DFT results

RPBE gives a (100) thin film of InBi (about 10 Å thick, with Sb for the outermost Bi) a density of states within about 0.2 eV of the Fermi level of 0.341 states/eV per atom.
PET-MAD-S 1.6 (machine-learned potential) gives the ScZr<sub>3</sub>Si<sub>4</sub> (100) surface [No. 44] (9.5 Å film) a surface energy of 2.29 J/m².
r²SCAN gives the NaLiGa<sub>2</sub>Te<sub>4</sub> (100) surface [No. 82] (13.5 Å film) (remark: doubtful: it includes the strain energy of another functional's geometry) a surface energy of 0.35 J/m².
PET-OMat-S+D3(BJ) (machine-learned potential) gives P<sub>S</sub> (site 3 of 3) in Sn<sub>2</sub>S<sub>3</sub>Se [No. 156] (1 in 12) a substitution energy of 1.87 eV.
r²SCAN gives a neutral Si vacancy (10-fold site) in HfTa2Si6 [C222] (36-atom cell) a density of states within about 0.4 eV of the Fermi level of 0.292 states/eV per atom.
GGA-PBEsol predicts that the MoGeSi (110) surface [No. 107] (4.6 Å film) has a surface energy of 2.11 J/m².
GGA-PBEsol gives GaAl<sub>3</sub>As<sub>4</sub> [No. 164] a volume of 18.3 Å³ per atom.
WC gives V<sub>Ta</sub><sup>0</sup> (site 2 of 2) in Ta<sub>3</sub>NbSi<sub>4</sub>C<sub>8</sub> [No. 119] (32-atom cell, from the pure elements) (remark: doubtful: it includes the strain energy of another functional's geometry) a formation energy of 3.34 eV.
GGA-PBE gives Mo<sub>Ti</sub> in TiNbCN [No. 156] (1 in 9) a density of states within about 0.4 eV of the Fermi level of 0.344 states/eV per atom.
PBE+D3(BJ) gives a freestanding sheet of SnCuO<sub>2</sub> [No. 99] (2 layers) a mean distance to the nearest neighbour of 2.020 Å, a height between the outermost atoms of 5.917 Å and a mean spacing of the layers of 4.372 Å.
GGA-PBE predicts that the (001) surface of Hf2ZrC3 [Immm] (19.5 Å film) has a work function of 3.53 eV.
GGA-PBEsol gives the (11-20) surface of InGaAlAs3 [P3m1] (8.2 Å film) a surface energy of 0.63 J/m².
PBE+D3(BJ) gives a sheet of WMoSe2Te2 [Pm] (1 layer) a calculated smallest direct gap of 1.299 eV.
PBE+D3(BJ) predicts that TiVS<sub>4</sub> [No. 10] has a lattice constant a of 5.555 Å, a lattice constant b of 3.239 Å, a lattice constant c of 5.620 Å, a density of 3.729 g/cm³, a mean distance to the nearest neighbour of 2.358 Å and a β of the conventional cell of 90.02 °.
HSE06@PBE gives hexagonal ZnTe [No. 186] a calculated band gap of 2.25 eV. Experimentally, ZnTe (P63mc) has a band gap of 2.3 eV (nanostructure, micro-photoluminescence of single nanowires at room temperature).
GGA-PBE predicts that Rb<sub>2</sub>KAuO [No. 123] has a volume of 34.3 Å³ per atom.
r2SCAN+rVV10 gives the (110) surface of C [Fd-3m] (3.8 Å film, hydrogen-capped) (remark: doubtful: it includes the strain energy of another functional's geometry) a surface energy relative to the bulk and H2 molecules of -0.599 J/m².
GGA-PBEsol predicts that V<sub>Mo</sub><sup>0</sup> in HfZrMo<sub>4</sub> [No. 216] (24-atom cell) has a density of states within about 0.4 eV of the Fermi level of 0.809 states/eV per atom.
SCAN gives Sn<sub>3</sub>Si<sub>5</sub> [No. 1] an electron effective mass of 0.24 electron masses.
PBE+U gives a freestanding sheet of CoNiBr<sub>4</sub> [No. 12] (2 layers) a largest spin moment on one atom of 2.606 μB.
GGA-PBEsol predicts that the HfZrTi<sub>2</sub>N<sub>4</sub> (100) surface [No. 139] (6.6 Å film) has a work function of 2.51 eV.
GGA-PBE gives V<sub>Zn</sub><sup>0</sup> in wurtzite ZnO (36-atom cell) a mean outward shift of the defect site's first shell of neighbours of 0.216 Å and a largest shift of a host atom of 0.236 Å.
DFT-LDA gives the PtNiSi<sub>2</sub> (110) surface [No. 99] (9.2 Å film) (remark: doubtful: it includes the strain energy of another functional's geometry) a surface energy of 1.03 J/m².
r²SCAN predicts that Ti3CrN4 [P4/mmm] has a density of states within about 0.4 eV of the Fermi level of 0.415 states/eV per atom and a largest spin moment on one atom of 2.672 μB.
r²SCAN predicts that S<sub>F</sub> in AgHF<sub>2</sub> [No. 166] (1 in 16) has a net spin moment of the cell of 1 μB and a largest spin moment on one atom of 0.147 μB.
PBE0@PBE predicts that the w-BN (10-10) surface [No. 186] (8.8 Å film) has an electron affinity of 1.65 eV. Experimentally, BN (cubic, F-43m) has an electron affinity of -0.3 eV.
GGA-PBEsol predicts that the monoclinic Al2 Ga1 In1 P4 (010) surface [Cm, monoclinic] (7.9 Å film) has an electron affinity of 4.26 eV.
DFT-LDA predicts that CrB [No. 63] (remark: doubtful: it includes the strain energy of another functional's geometry) has a formation energy of -0.58 eV per atom. Experiment gives CrB (Cmcm) a formation enthalpy of -78.9 kJ/mol (orthorhombic, 298 K).
GGA-PBE predicts that the (0001) surface of Pt2Si3 [P63/mmc] (18.0 Å film) has a work function of 4.26 eV.
PET-OMat-S (machine-learned potential) gives rock-salt PbSe [Fm-3m] a formation energy of -0.57 eV per atom. When it is measured, the formation enthalpy is -24.6 kcal/mol (clausthalite).
r²SCAN gives the TiNiSi<sub>2</sub> (100) surface [No. 31] (5.7 Å film) a density of states within about 0.2 eV of the Fermi level of 0.682 states/eV per atom.
r²SCAN gives the Ti<sub>3</sub>CN<sub>2</sub> (10-10) surface [No. 164] (10.5 Å film) a density of states within about 0.2 eV of the Fermi level of 0.344 states/eV per atom.